DFT results

r²SCAN+D3(BJ) predicts that orthorhombic RuOCl2 (Immm) (under 6 GPa) has a volume per atom of 16.2 Å3/atom.
PBEsol gives Bi-IV (Cmce) a volume per atom of 30.9 Å3/atom. Measurements on Bi (R-3m) find a volume of 35.38 Å³/atom (diffraction).
PBEsol gives trigonal InAl2N2As (P3m1) a volume per atom of 15.8 Å3/atom.
PET-OMAD-S (machine-learned potential) gives orthorhombic ordered Ga0.2Al0.8P0.2As0.8 (Imm2) a volume per atom of 22.3 Å3/atom.